Calculated properties

compound, space group, observed, method, compression modulus [GPa]
Ir, -, bulk modulus 355 GPa, DFT-r2SCAN, 379
SeTi, #194, -, DFT (LDA), 137
AlFe8Sc3, #156, -, DFT-r2SCAN, 117
Cd2ZnSe3, Cc, -, r²SCAN+rVV10, 58